First-principles data

PbB2HfS6 [R-3]; MACE-MPA-0 (machine-learned potential) (remark: without LO-TO splitting); highest phonon wavenumber at q = 0 (without LO–TO splitting): 691 cm^-1
Cd₃PbTe₄ [Pmm2, #25], on the lattice of Cd3HgTe4; r2SCAN (remark: without LO-TO splitting); highest phonon wavenumber at q = 0 (without LO–TO splitting): 165 cm^-1
α-iron disilicide, +2% uniaxial strain along [001]; PET-OMat-S (machine-learned potential) (remark: without LO-TO splitting); highest phonon wavenumber at q = 0 (without LO–TO splitting): 503 cm^-1
Fe₂Ge₂La [I4/mmm, #139]; LDA (remark: without LO-TO splitting); highest phonon wavenumber at q = 0 (without LO–TO splitting): 327 cm^-1
CuW₅ [Cmmm, #65]; PBEsol (remark: without LO-TO splitting); highest phonon wavenumber at q = 0 (without LO–TO splitting): 207 cm^-1
Al₃GaIn₂P₆ [P31m, #157]; PBEsol (remark: without LO-TO splitting); highest phonon wavenumber at q = 0 (without LO–TO splitting): 413 cm^-1
AlAs₂In₅Sb₄ [P3m1, #156]; MACE-MPA-0 (machine-learned potential) (remark: without LO-TO splitting); highest phonon wavenumber at q = 0 (without LO–TO splitting): 289 cm^-1
AgTaTe₃ [Cmcm, #63]; PBEsol (remark: without LO-TO splitting); highest phonon wavenumber at q = 0 (without LO–TO splitting): 206 cm^-1
CuHg₂InSe₄ [I-42m, #121]; PBEsol (remark: without LO-TO splitting); highest phonon wavenumber at q = 0 (without LO–TO splitting): 198 cm^-1
1T-niobium ditelluride [P-3m1, #164]; r²SCAN+D3(BJ) (remark: without LO-TO splitting); highest phonon wavenumber at q = 0 (without LO–TO splitting): 264 cm^-1; vs experiment: NbTe2 (monoclinic distorted 1T, C2/m): highest zone-centre phonon = 254.1 cm⁻¹ (Raman spectroscopy)
Cd₂OS [P3m1, #156], at 1.5 GPa; optPBE-vdW (remark: without LO-TO splitting); highest phonon wavenumber at q = 0 (without LO–TO splitting): 403 cm^-1
Pd₆ScZr [P4/mmm, #123]; PET-OMat-S (machine-learned potential) (remark: without LO-TO splitting); highest phonon wavenumber at q = 0 (without LO–TO splitting): 197 cm^-1